First-principles data

Compound & Space group & System & Theory & Remark & Result & experiment \\
\hline
In4SnSe8 & R3m & Br substituting for Se (next to 3 In), 1 in 16 & DFT (r2SCAN) & - & substitution energy -0.75 eV & - \\
Ca3Pd2Ga3Ge & P-62m & (10-10) surface, 6.3 Å film & HSE12 & - & work function 2.66 eV & - \\
CsMg$_2$Zn$_2$As$_3$ & P$\bar{4}$m2 & neutral vacancy on the Cs sublattice (VCs), periodic cell with 32 atoms & AM05 & - & computed widest gap near the Fermi level 1.066 eV; computed gap between filled and empty levels 0.000 eV & - \\
RuSn$_2$ & I4/mcm & As substituting for Sn (AsSn), 1 in every 16 substituted & BEEF-vdW & - & density of states within about 0.4 eV of the Fermi level 0.616 states/eV per atom & - \\
dialuminum trisulfide & R$\bar{3}$c & - & hybrid DFT (HSE06) & - & elastic constant C44 53.37 GPa; Poisson's ratio (Hill average) 0.272; longitudinal speed of sound in a polycrystal 8.048 km/s; transverse speed of sound in a polycrystal 4.508 km/s; elastic Debye temperature 580.1 K & - \\
magnesium pyrovanadate & C2/m & neutral vacancy on the O sublattice ($\mathrm{v_{O}}$) (4-fold site), periodic cell with 33 atoms & LAK & - & net spin moment of the cell 2 μB; largest spin moment on one atom 0.888 μB & - \\
RhPdCu$_6$ & P4/mmm & neutral vacancy on the Cu sublattice (VCu) (next to 8 Cu and 4 Pd), periodic cell with 32 atoms & DFT (r2SCAN) & - & mean outward shift of the defect site's first shell of neighbours -0.018 Å; largest shift of a host atom 0.076 Å & - \\
PtCu6 & R-3 & (11-20) surface, 10.2 Å film & HSEsol & - & computed band gap 0.00 eV & - \\
Ga$_2$STe$_2$(100) & Imm2 & 12.3 Å slab & hybrid DFT (HSE06) & - & computed smallest direct gap 2.477 eV & - \\
Rb2MgCdF6 & P4/mmm & Al substituting for Cd, 1 in 4 & MACE-MPA-0 (machine-learned potential) & - & substitution energy -4.16 eV & - \\
Au$_5$Cu & P$\bar{6}$2m & - & DFT-LDA & - & density of states within about 0.4 eV of the Fermi level 0.279 states/eV per atom & - \\
TlFeBr$_3$ & Pnma & - & hybrid DFT (HSE06) & - & magnetic moment 0.80 μB/atom & - \\
Li$_2$H$_6$PtO$_6$ & P$\bar{3}$ & 2D slab, layer count 1 & TASK & - & ionization potential 4.76 eV & - \\
SrMn$_2$F$_6$(10$\bar{1}$1) & P$\bar{3}$1m & 10.5 Å slab & r2SCAN+rVV10 & doubtful: the result may have an error that comes from the set-up or the analysis & largest spin moment on one atom 4.421 μB & - \\
Au8Al & C2/m & - & hybrid DFT (HSE06) & - & density of states within about 0.4 eV of the Fermi level 0.249 states/eV per atom & - \\
SrAu$_2$Sn$_2$(010) & P2$_1$/m & 9.2 Å slab & DFT (PBEsol) & doubtful: the cells may differ in a second way, such as a distortion that only some of them made, so their differences needn't come from the stated change & surface energy 0.72 J/m2 & - \\
SrCuZnGe$_2$(100) & P4/nmm & 8.6 Å slab & r2SCAN+SOC & - & surface energy 0.86 J/m2 & - \\
InNH$_5$OF$_4$ & P$\bar{1}$ & neutral vacancy on the F sublattice (VF) (site 1 of 4), periodic cell with 24 atoms & hybrid DFT (HSE06) & - & computed widest gap near the Fermi level 3.732 eV; computed gap between filled and empty levels 1.145 eV; net spin moment of the cell 1 μB; largest spin moment on one atom 0.394 μB & - \\
Sb$_2$S$_2$Se & C2/m & P substituting for S (PS) (3-fold site), 1 in every 12 substituted & r2SCAN+D3(BJ) & - & computed widest gap near the Fermi level 0.997 eV; computed gap between filled and empty levels 0.000 eV & Sb2S2Se (alloy, Pnma): band gap = 1.42 eV (film, optical transmission) \\
HfFeCoGa & F-43m & Ni substituting for Co, 1 in 8 & DFT (r2SCAN) & - & lattice constant a 5.963 Å; mean distance from the doped site to its 8 nearest neighbours 2.594 Å; change in volume per atom 0.243 % & - \\
La$_2$PtNi$_3$As$_4$ & C222 & Ag substituting for Ni (AgNi) (5-fold site), 1 in every 9 substituted & r2SCAN+rVV10 & - & density of states within about 0.4 eV of the Fermi level 0.433 states/eV per atom & - \\
Ti$_2$RuRhCo$_2$Al$_2$ & P$\bar{4}$m2 & - & DFT (PBEsol) & - & volume 12.8 Å³/atom & - \\
NiAu & P4/nmm & - & hybrid DFT (HSE06) & - & density of states within about 0.2 eV of the Fermi level 0.202 states/eV per atom; spin polarisation near the Fermi level 2.37 %; largest spin moment on one atom 0.839 μB & - \\
disodium trithiocarbonate & C2/c & neutral Li interstitial ($\mathrm{Li_{i}}$), 36-site supercell, all Δμ = 0 relative to the elemental phases & optPBE-vdW & doubtful: it includes the strain energy of another functional's geometry & formation energy -0.62 eV & - \\
RhSbS3 & - & sheet & hybrid DFT (HSE06) & - & ionization potential 5.55 eV & - \\
Hf$_3$S$_2$SeTe$_3$ & P31m & - & optB88-vdW & - & elastic constant C33 37.53 GPa; elastic constant C44 10.19 GPa; Poisson's ratio (Hill average) 0.240 & - \\
Al$_3$GaN$_2$PSb & Amm2 & - & DFT (r2SCAN) & - & volume 16.4 Å³/atom & - \\
alpha-PbO2-type germanium(IV) oxide & - & Pd substituting for Ge (PdGe), 1 in every 8 substituted & hybrid DFT (HSE06) & - & lattice constant a 4.315 Å; lattice constant b 5.340 Å; lattice constant c 4.809 Å; mean distance from the doped site to its 6 nearest neighbours 1.958 Å; change in volume per atom 1.638 % & - \\
MgHfN$_2$ & P3m1 & - & N12-SX & - & computed band gap 3.55 eV & - \\
LaPt$_4$Zn & F$\bar{4}$3m & Ag substituting for Pt (AgPt), 1 in every 16 substituted & DFT (PBEsol) & doubtful: this method may have relaxed the cell to another structure than the given one & density of states within about 0.4 eV of the Fermi level 0.370 states/eV per atom & - \\
PdNi$_2$InSb(11$\bar{2}$0) & P3m1 & 4.2 Å slab & hybrid DFT (HSE06) & doubtful & density of states within about 0.2 eV of the Fermi level 0.554 states/eV per atom & - \\
BaScAuSe3 & P21/m & - & PET-MAD-S 1.6 (machine-learned potential) & - & formation energy -1.64 eV/atom & - \\